orthorhombic Lu₃TaO₇ (No. 20) | hybrid DFT (HSE06) | magnetization M: 0.00 μB per atom
rhombohedral Ca₃GeN₃ (No. 148) | DFT (r2SCAN) | V/N: 16.1 A^3/atom
(001) tetragonal Cu₂MnSiTe₄ surface (No. 121) | DFT (r2SCAN) | E_ads(H) from r2SCAN: 0.45 eV | E_ads(N) from r2SCAN: 2.15 eV | r²SCAN adsorption energy difference ΔE_H* − ΔE_N*: -1.70 eV
trigonal LiCeCu₂P₂ (No. 164) | DFT (r2SCAN) | V/N: 15.8 A^3/atom
V15CoC8 (Cm) | DFT (r2SCAN) | rigidity modulus: 119 GPa | modulus of elasticity: 304 GPa
orthorhombic Ca₂AuSi₃ (No. 69), neutral vacancy on the Au sublattice (V(Au)), in the gold-rich limit | DFT (r2SCAN) | ΔE_f: 2.22 eV
(110) tetragonal Mn₅B₃ surface (No. 140) | DFT (r2SCAN) | molecular H₂O adsorption energy (DFT, r2SCAN): -0.82 eV
orthorhombic BaCuScSe₃ (No. 63) | r2SCAN+rVV10 | density: 5.62 g/cc | energy above the lowest-energy combination of other phases: -57 meV atom⁻¹ | cohesive energy E_c: 4.85 eV per atom
La2ScGe2 (P4/mbm), no spin | DFT (r2SCAN) | V/N: 26.2 A^3/atom
orthorhombic AgMg₁₅Si₁₆O₄₈ (No. 35) | DFT (r2SCAN) | V/N: 8.2 A^3/atom
B2 RuAl (Pm-3m), (110) surface | RPBE | RPBE-calculated oxygen adsorption energy ΔE_O*: -0.31 eV
orthorhombic Pr₂Ni₇P₄ (No. 31) | DFT (r2SCAN) (remark: 4f moments left out) | magnetization M: 0.00 μB per atom
(0001) hexagonal Ir₂Sn₃ surface (No. 194) | DFT-PBEsol | surface energy: 0.87 J m-2
Cd4ZnS5 (R3m) | hybrid DFT (HSE06) | valence band complexity factor N_v*K* from HSE06: 1.1 | hole mass m_h along the lowest-mass direction with the HSE06 hybrid functional: 0.83 m₀ | m_h* in the heaviest direction (HSE06): 3.77 m₀ | smallest HSE06 direct gap between the top two valence bands near the band edge: 0.04 eV | assured hole Fermi surface complexity factor (HSE06): 1.1 | assured hole density-of-states effective mass (HSE06): 1.20 m₀
orthorhombic ordered MgTe₀.₇₅Se₀.₂₅ (No. 31) | r2SCAN+rVV10 | bulk modulus K: 41 GPa
orthorhombic Ba₂BiInS₅ (No. 36) | hybrid DFT (HSE06) | computed direct band gap: 2.76 eV
tetragonal AgZn₂GaS₄ (No. 82) | DFT (r2SCAN) | V/N: 20.5 A^3/atom
geikielite (MgTiO3) (R-3) | r2SCAN+U | formation energy from the elements: -3.25 eV per atom; vs lab value: formation enthalpy = -1570 kJ/mol (298 K, Kubaschewski's thermochemical tables)
B16Se15S (Cm) | r2SCAN+D4 | V/N: 16.2 A^3/atom
triclinic Ba₂MoN₃ (No. 2) | DFT (r2SCAN) | formation energy from the elements: -1.04 eV per atom
(105) tetragonal HfTa₄Mo₅ surface (No. 123) | DFT (r2SCAN) | electron work function: 4.64 eV
LiCN (Pnma) | DFT (r2SCAN) | density: 1.04 g/cc | energy above the lowest-energy combination of other phases: 311 meV atom⁻¹ | cohesive energy E_c: 4.98 eV per atom; vs lab value: density = 1.075 g/cm³ (298 K)
Ta3Se2 (I4/mmm), (001) surface | RPBE | RPBE-calculated hydrogen adsorption energy ΔE_H*: 0.48 eV
tetragonal La₃V₂N₆ (No. 139) | DFT (r2SCAN) | formation energy from the elements: -1.54 eV per atom